Calculated properties

1. CuSiO3 in Pmma, No. 51, uniaxially strained by -3% along [010]: HSE06+D3(BJ) (remark: not the ground state) theoretical band gap 3.74 eV; vs experiment: unstrained CuSiO3 (dehydrated dioptase, R-3): band gap = 3.52 eV (powder, 300 K, UV-VIS reflectance)
2. GaAl2N3 in Immm, No. 71, pressurized to 4 GPa: DSH theoretical band gap 4.91 eV; vs experiment: GaAl2N3 (alloy, P63mc): band gap = 4.87 eV (film, optical transmittance and reflectance)
3. NaAcSbH in P-6m2, No. 187: r2SCAN theoretical band gap 1.10 eV
4. Bi2O2Se in I4/mmm, No. 139, pressurized to 2.5 GPa: HSE06 theoretical band gap 1.27 eV
5. ScLiS2 in R3m, No. 160: DD-PBE0+SOC theoretical band gap 2.94 eV
6. Sr3Ga3Ge2SbO14 in P321, No. 150, -1.5% isotropic strain within the (0001) plane: r2SCAN theoretical band gap 4.00 eV
7. AlPSe4 in I-4: HSE06@PBE theoretical band gap 1.98 eV
8. Cd3Sc3As3SeS2 in Cm: mBEEF theoretical band gap 2.11 eV
9. Hg4Be3Se2Te5 in R3m, No. 160: PBE0+SOC theoretical band gap 0.64 eV
10. InAl2P2As in I-4m2, No. 119, -4.5% isotropic strain within the (110) plane: HSE06 theoretical band gap 1.77 eV
11. NaAsS2 in Pm, No. 6, using the NaSbS2 cell parameters: r2SCAN+rVV10 theoretical band gap 0.73 eV; vs experiment: unstrained NaAsS2 (P21/c): band gap = 2.23 eV
12. Rh2PtAl in P4/mmm: HSE06 theoretical band gap 0.00 eV
13. ScZrSi2P2 in P4mm, No. 99, using the ScZrSi2As2 cell parameters: r2SCAN theoretical band gap 0.00 eV
14. Cu2CrS4 in P-42m, No. 111, -1% isotropic strain within the (001) plane: SCAN0 theoretical band gap 2.05 eV
15. Ge2Sn2S3Te in Amm2, No. 38: HSE06 theoretical band gap 0.89 eV
16. NbPt3 in Pm-3m, No. 221: HISS theoretical band gap 0.00 eV
17. Mg6NiPtPd4 in I4/mmm, No. 139, uniaxially strained by -0.8% along [001]: PBEsol+DMFT theoretical band gap 0.00 eV
18. Sr2Bi2O7 in Imma, No. 74: HSE06 theoretical band gap 1.80 eV
19. Ag2InGaSeTe3 in P1, No. 1, pressurized to 2 GPa: HSE06 theoretical band gap 1.20 eV
20. CaLaZnNbO6 in P1, No. 1: HSE06 theoretical band gap 4.98 eV
21. cubic SrCl2, uniaxially strained by -0.8% along [110]: GW (G0W0 from r2SCAN) theoretical band gap 7.87 eV; vs experiment: unstrained SrCl2 (Fm-3m): band gap = 7.5 eV (Cl K and L2)
22. BaCu2O4 in I4_1/a, No. 88: HSE06 theoretical band gap 2.23 eV
23. VCrB2 in Amm2, No. 38, pressurized to 10 GPa: HSE12s theoretical band gap 0.00 eV
24. Tl2HfCl2Br4 in C2/m: r2SCAN theoretical band gap 3.57 eV
25. NbRuCo2 in P4/mmm, No. 123: HSE06 theoretical band gap 0.00 eV
26. HfWAu8 in Cmmm, No. 65: HSE06 theoretical band gap 0.00 eV
27. Cd4SrO5 in I4/m, No. 87: SOGGA theoretical band gap 0.25 eV
28. KClF2 in C2/m, No. 12: HSE06 (remark: doubtful: it relaxed to a cell whose proportions differ from the given one's by over 8%) theoretical band gap 5.29 eV
29. CaPbSO6 in P312: HSE06 theoretical band gap 3.36 eV
30. LaInAlSn in Pmmm, No. 47: PBEsol theoretical band gap 0.00 eV
31. YHgO6I in P312, No. 149, using the AcHgO6I cell parameters: HSE06 theoretical band gap 2.51 eV
32. cinnabar (HgS) in P3_221, No. 154, uniaxially strained by +0.75% along [0001]: LDA theoretical band gap 1.27 eV; vs experiment: unstrained HgS (hexagonal, P3121): band gap = 2.0 eV (300 K)